First-principles data

| Crystal | Symmetry | Case | Functional | Result | experiment |
|---|---|---|---|---|---|
| MgCuO2 | P4mm | - | rev-vdW-DF2 | D(E) averaged from about 0.2 eV below to about 0.2 eV above E_F 0.179 states/eV per atom; average Fermi velocity 6.412 10⁵ m/s | - |
| CrFePd6 | I4mm | - | TPSS | D(E) averaged from about 0.2 eV below to about 0.2 eV above E_F 0.888 states/eV per atom; electron spin polarization in an energy window around E_F 15.57 %; maximum local spin moment 3.203 μB | - |
| Au2CuSn3 | C2/m | -1.2% (100) biaxial strain | PBEsol | D(E) averaged from about 0.4 eV below to about 0.4 eV above E_F 0.362 states/eV per atom; strain energy per atom 2.893 meV per atom; mean biaxial stress (tension positive) -1.739 GPa | - |
| rutile WO2 | P42/mnm | -0.8% biaxial strain in the (001) plane | PBE | volume 11.1 Å^3/atom | unstrained WO2 (P21/c): volume = 11.09 Å³/atom (diffraction) |